Calculated properties

* CdGeSe2 [P4mm]: r²SCAN+rVV10 heat of formation -0.1 eV/atom
* GeSSe, sheet: PBE (remark: doubtful) IP 6.1 eV
* Ti2NbCN2 [Amm2], +0.5% equibiaxial strain in (100): r²SCAN DOS near EF (about ±0.4 eV) 0.372 states/eV per atom, strain-induced change in total energy 0.964 meV/atom, mean biaxial stress (tension positive) 3.441 GPa
* zinc-blende InP [F-43m], +1% biaxial strain in the (001) plane: GW (G₀W₀@PBE) calculated Eg^dir 0.778 eV; vs measured: unstrained InP (sphalerite, F-43m): band gap 1.3 eV
* SnGeSb4S8 [Cm]: PBEsol cell volume per atom 24 Å3/atom
* ZrGeSiO6 [P2]: PBEsol cell volume per atom 18 Å3/atom
* Si3P4 [Fd-3m]: MS2 calculated band gap 0.0 eV
* InGa2Sb3 [Imm2]: PBE (remark: doubtful) modulus of rigidity (Hill average) 23.93 GPa, aggregate Young's modulus Y (VRH) 60.26 GPa, polycrystalline Poisson's ratio ν (Hill average) 0.259, empirically estimated Vickers hardness 3.613 GPa, longitudinal wave velocity of the polycrystalline aggregate 3.712 km/s, polycrystalline shear wave velocity 2.116 km/s
* WMoS2Se2 [P3m1], +1.5% equibiaxial strain in (0001): GFN1-xTB (tight binding) strain-induced change in total energy 4.868 meV/atom, mean biaxial stress (tension positive) 2.787 GPa
* NbS2 [P-3m1]: LDA DOS near EF (about ±0.2 eV) 0.521 states/eV per atom, Fermi-surface average of vF 5.070 10⁵ m/s, modulus of rigidity (Hill average) 44.69 GPa, aggregate Young's modulus Y (VRH) 106.4 GPa, elastic stiffness constant C11 185.1 GPa, elastic stiffness constant C12 37.35 GPa
* InGa3O6 [Cm], under 6 GPa: HSE06@PBE calculated Eg^dir 3.664 eV; vs measured: In0.5Ga1.5O3 (alloy, monoclinic beta-Ga2O3 type (dominant), C2/m): band gap 4.55 eV (film)
* FeB2 [P6/mmm], -1.2% [0001] uniaxial strain: PBEsol mean transverse normal strain 0.339 %
* CeNiSi2 [Cmcm], -3% equibiaxial strain in (001): MACE-MPA-0 (machine-learned potential) cell volume per atom 16 Å3/atom
* MnP-type CrP [Pnma], -1.5% equibiaxial strain in (100): PET-OMat-S (machine-learned potential) strain-induced change in total energy 5.553 meV/atom, mean biaxial stress (tension positive) -4.967 GPa
* GaAlO3 [Cm]: PBE0@PBE calculated Eg^dir 5.876 eV; vs measured: GaAlO3 (alloy, R-3c): band gap 6.45 eV (film, XPS energy-loss onset)
* BaMn2Sb2 [I4/mmm], at the lattice parameters of BaMn2As2: HSE06 total magnetic moment per atom 0.0 μB/atom
* Pb2ZrTiO6 [P4mm], +2% uniaxial strain along [100], other dimensions held: MACE-MPA-0 (machine-learned potential) strain-induced change in total energy 3.316 meV/atom, applied uniaxial stress (σ > 0 for tension) 3.638 GPa
* zinc-blende BeS [F-43m], uniaxial strain ∥ [001]: +1.5%, transverse dimensions constant: PBEsol strain-induced change in total energy 1.529 meV/atom, applied uniaxial stress (σ > 0 for tension) 2.360 GPa
* NaLiTa2O6 [Amm2]: SevenNet-0 (machine-learned potential) cell volume per atom 13 Å3/atom
* RbLiTa2O6 [Pmm2], +1% [100] uniaxial strain: PBEsol (remark: doubtful) hole effective mass (harmonic mean over directions) 1.730 m0
* Mg3HgO4 [P2/m]: SevenNet-0 (machine-learned potential) lowest optical phonon frequency at Γ (imaginary shown as negative) -78.59 cm⁻¹
* TaW3S8 [Pmm2], under 4 GPa: optB88-vdW DOS near EF (about ±0.4 eV) 0.212 states/eV per atom
* rock-salt AgCl [Fm-3m]: LDA CBM effective mass 0.25 m0; vs measured: electron mass 0.41 m_e (polaron)
* SrMnO3 [C222_1]: r²SCAN (remark: not the ground state; doubtful: it includes the strain energy of another functional's geometry) E − E(P63/mmc) -1.99 meV/atom
* beta-FeB [Pnma], -2.25% biaxial strain in the (001) plane: PBE longest center-to-vertex distance in the Fe coordination polyhedron 2.193 Å, relative change in the (001) interplanar spacing 1.950 %
* Ag3SbO3 [I-43m], at the lattice parameters of Na3SbO3: PBEsol average nearest-neighbor distance 2.159 Å, average Ag-site bond length (5 nearest neighbors) 2.440 Å
* MnFe [P-6m2]: PBEsol DOS near EF (about ±0.2 eV) 1.160 states/eV per atom, Fermi-surface average of vF 3.491 10⁵ m/s
* Zr2TiSiO8 [Cmmm]: PBE heat of formation -3.0 eV/atom
* Pd2Si [Fm-3m]: PBEsol heat of formation -0.7 eV/atom; vs measured: Pd2Si (P-62m): formation enthalpy -240 kJ/mol (298 K)
* YAlN2 [P4/mmm]: PW91 heat of formation -1.1 eV/atom
* Nb2WCN2 [P3m1], +0.8% [0001] uniaxial strain: revTPSS DOS near EF (about ±0.2 eV) 0.161 states/eV per atom
* InSbSeTe2, sheet, strained +1.5% along both in-plane axes: PBE (remark: doubtful) IP 5.6 eV